Simulation summary

SrMg2Ga2N4 (space group P4/m) by r2SCAN meta-GGA => modulus of rigidity 70 GPa, elastic modulus (E) 179 GPa
gamma-MgAgSb by r²SCAN+rVV10 => modulus of rigidity 22 GPa, elastic modulus (E) 59 GPa; vs lab value: MgAgSb (I-4c2): Young's modulus = 55 GPa (polycrystal, nanostructure, indentation)
Al3Si (space group Pm-3m) by r2SCAN meta-GGA => modulus of rigidity 23 GPa, elastic modulus (E) 63 GPa
WTe2SO12 (space group P-1) by r²SCAN+D4 => modulus of rigidity 49 GPa, elastic modulus (E) 109 GPa
Rb2CuMgAlTe4 (space group C222) by r²SCAN+rVV10 => modulus of rigidity 12 GPa, elastic modulus (E) 31 GPa
Y8Bi5Ge3Te24 (space group Cm) by r²SCAN+rVV10 => modulus of rigidity 13 GPa, elastic modulus (E) 35 GPa
Ba3La2Sb3 (space group P63/mcm) by r2SCAN meta-GGA => modulus of rigidity 20 GPa, elastic modulus (E) 51 GPa
Zr2Ge2SiTe (space group Cmcm) by r²SCAN+rVV10 => modulus of rigidity 54 GPa, elastic modulus (E) 128 GPa
SrGa6Al6O19 (space group P63mc) by r2SCAN meta-GGA => modulus of rigidity 100 GPa, elastic modulus (E) 256 GPa
Na2GeSeS2 (space group Cmc21) by r2SCAN meta-GGA => modulus of rigidity 9 GPa, elastic modulus (E) 24 GPa
ZrIrSi (space group Pnma) by DFT (PBEsol) => modulus of rigidity 119 GPa, elastic modulus (E) 302 GPa
BaPd5 (space group Pnma) by r2SCAN meta-GGA => modulus of rigidity 28 GPa, elastic modulus (E) 77 GPa
PtTi5O12 (space group P21212) by r2SCAN meta-GGA => modulus of rigidity 96 GPa, elastic modulus (E) 254 GPa
Nb35ReN18 (space group Cm) by r2SCAN meta-GGA => modulus of rigidity 133 GPa, elastic modulus (E) 343 GPa
CsLaO2 (space group R-3m) by r²SCAN+rVV10 => modulus of rigidity 35 GPa, elastic modulus (E) 91 GPa
ThHfSi2O8 (space group C2/c) by r2SCAN meta-GGA => modulus of rigidity 80 GPa, elastic modulus (E) 212 GPa
V5O8(PO4)3 (space group P4/n) by r2SCAN meta-GGA => modulus of rigidity 40 GPa, elastic modulus (E) 91 GPa
Th3PaC4 (space group Cm) by r2SCAN meta-GGA => modulus of rigidity 34 GPa, elastic modulus (E) 91 GPa
SnV11S16 (space group P2/m) by r2SCAN meta-GGA => modulus of rigidity 52 GPa, elastic modulus (E) 126 GPa
Ba2La2Sb3 (space group I213) by r²SCAN+rVV10 => modulus of rigidity 25 GPa, elastic modulus (E) 64 GPa
Ra3SnSi3Se (space group Cc) by r²SCAN+rVV10 => modulus of rigidity 21 GPa, elastic modulus (E) 52 GPa
WMo2Ni3Pd3 (space group Pmmm) by r2SCAN meta-GGA => modulus of rigidity 101 GPa, elastic modulus (E) 266 GPa
Ca3GaO (space group Pm-3m) by DFT (PBEsol) => modulus of rigidity 22 GPa, elastic modulus (E) 59 GPa
HfGe (space group P63/mmc) by r2SCAN meta-GGA => modulus of rigidity 61 GPa, elastic modulus (E) 157 GPa